Computed values

We ran r2SCAN+rVV10 on the tetragonal ZnIn₂GeN₄(110) surface (space group I-42m) and found that its surface formation energy is 1.88 J/m².

We ran r2SCAN on BaNi5Sb3 (space group Cmcm) and found that its computed band gap is 0.00 eV.

When Ga3VO7 (space group R3m) is calculated with r2SCAN, the static k value is 9.9.

We ran Boltzmann equation in r2SCAN+rVV10 on tetragonal CaCd₂ZnSe₄ (space group I-42m) and found that its wave-like tunneling fraction of the lattice thermal conductivity at 300 K from the Boltzmann transport equation with r2SCAN is 7.30 %, its κ_lat anisotropy (most conductive over least conductive direction) at T = 300 K in r2SCAN with a dispersion correction is 1.14, its lowest directional κ_L at 300 K (r2SCAN+vdW) is 1.69 W/m·K, its average frequency-normalised phonon broadening at 300 K from r2SCAN including dispersion interactions is 2.8 % and its orientation-averaged phonon thermal conductivity at 300 K from r²SCAN Boltzmann transport calculations is 1.85 W/m·K.

We ran r2SCAN+rVV10 on the sodalite-type Sr₄Al₆O₁₂Se(100) surface (remark: perhaps lowered by a distortion) and found that its surface formation energy is 1.65 J/m².

When CaBeSn2As4 (space group I-4) is calculated with r2SCAN+rVV10, the bulk modulus is 55 GPa.

When the orthorhombic Pb₂PtO₆(101) surface (space group Pnnm) is calculated with r2SCAN, the ionization potential is 6.63 eV.

We ran Boltzmann equation in r2SCAN on rhombohedral Ba₄PdO₆ (space group R-3c) and found that its wave-like tunneling fraction of the lattice thermal conductivity at 300 K from the Boltzmann transport equation with r2SCAN is 10.75 %, its κ_ph anisotropy ratio (max/min, 300 K, r2SCAN-BTE) is 1.23, its worst-direction phonon thermal conductivity k_ph at 300 K (Boltzmann transport, r2SCAN) is 2.66 W/m·K, its r2SCAN BTE mode-averaged phonon linewidth normalized by frequency at 300 K is 2.32 % and its r2SCAN direction-averaged lattice thermal conductivity κ_L at 300 K is 2.87 W/m·K.

When cubic NdMg₃ (space group Fm-3m) is calculated with r2SCAN+rVV10, the bulk modulus is 41 GPa.

As measured, ZnSiAs2 (I-42d) has a refractive index of 3.1 (experimental value quoted from a compilation). When chalcopyrite zinc silicon diarsenide (space group I-42d) is calculated with r2SCAN, of the electrons alone, at long wavelengths, the optical anisotropy Δn is 0.029 and the optical refractive index is 3.304.

We ran r2SCAN on the hexagonal TmMn₆Ga₂Sn₄(10-10) surface (space group P6/mmm) and found that its surface formation energy is 1.01 J/m².

When HfCoSi (space group Pnma) is calculated with r2SCAN, the net magnetic moment μ is 0.27 μB per atom.

We ran HSE06 on orthorhombic Y₂TeS₂ (space group Immm) and found that its computed band gap is 2.57 eV.

When brunogeierite (iron(II) orthogermanate) is calculated with Meep, on r2SCAN+U with the gap of HSE06, the wire-grid polarisation extinction ratio for 365 nm light is 0.8 dB and the pass-axis transmittance of the wire grid at 365 nm is 94 %.

When Zr3Fe4Si4 (space group Immm) is calculated with r2SCAN, the intermediate-to-maximum principal plasma frequency ratio is 0.82, the integrated solar absorptance A_sol of an optically flat surface is 47 %, the visible light transmittance of a film 10 nm thick is 24 %, the LSPR quality factor −ε′/ε″ (λ = 633 nm) is 0.00, the power reflection coefficient at 633 nm is 52 % and the ΔR between polarizations at 633 nm is 1 points.

When cubic In₄SnSe₄ (space group Pa-3) is calculated with r2SCAN, the largest eigenvalue of κ_lat (r2SCAN, phonon BTE, T = 300 K) is 2.83 W/m·K.

When ternary skutterudite Ge₃Ir₂S₃ is calculated with Boltzmann equation in r2SCAN, the wave-like tunneling fraction of the lattice thermal conductivity at 300 K from the Boltzmann transport equation with r2SCAN is 1.00 %, the κ_ph anisotropy ratio (max/min, 300 K, r2SCAN-BTE) is 1.05, the worst-direction phonon thermal conductivity k_ph at 300 K (Boltzmann transport, r2SCAN) is 13.94 W/m·K, the r2SCAN BTE mode-averaged phonon linewidth normalized by frequency at 300 K is 0.60 % and the orientation-averaged phonon thermal conductivity at 300 K from r²SCAN Boltzmann transport calculations is 14.17 W/m·K.

When orthorhombic Ca₃PbS₄ (space group Pmmm) (gap: HSE06, wavelength: 589, thickness: 500) is calculated with r2SCAN with independent particles and HSE06's gap, at long wavelengths, the n(0) (IPA) is 2.48 and the Δn(ω→0) in the IPA is 0.212.

We ran r2SCAN, with independent particles on tetragonal Ti₂Nb₃Mo₄ (space group I4/mmm) and found that its film k at 193 nm is 2.88, its index of refraction of the film at 193 nm is 0.93 and its thickness giving an optical density (OD) of 3 at a wavelength of 193 nm is 39 nm.

When the hexagonal CeGa₂(10-11) surface (space group P6/mmm) is calculated with r2SCAN, the workfunction is 3.64 eV.

We ran r2SCAN+rVV10 on AgHg2GaTe4 (space group I-42m) and found that its density ρ is 6.96 g/cm3, its energy above the convex hull of competing phases is 2 meV/atom and its cohesive energy is 2.42 eV atom⁻¹.

When the orthorhombic Ti₅Os(131) surface (space group Cmmm) is calculated with r2SCAN, the surface formation energy is 2.21 J/m².

In experiments on Al4SiC4 (P63mc), the volume is 11.20 Å³/atom (298 K, diffraction). We ran r2SCAN+rVV10 on orthorhombic Al₄SiC₄ (space group Pnma) and found that its volume per atom is 11.1 Å³/atom.

When monoclinic Mn₃Fe₃(PO₄)₄ (space group P2₁) is calculated with r2SCAN, the 1/α at 30.4 nm (TDDFT) is 19.0 nm, the 1/α at 58.4 nm (TDDFT) is 7.1 nm, the reflectance at a wavelength of 30.4 nm from time-dependent density functional theory is 0.84 % and the reflectance at a wavelength of 58.4 nm from time-dependent density functional theory is 11.2 %.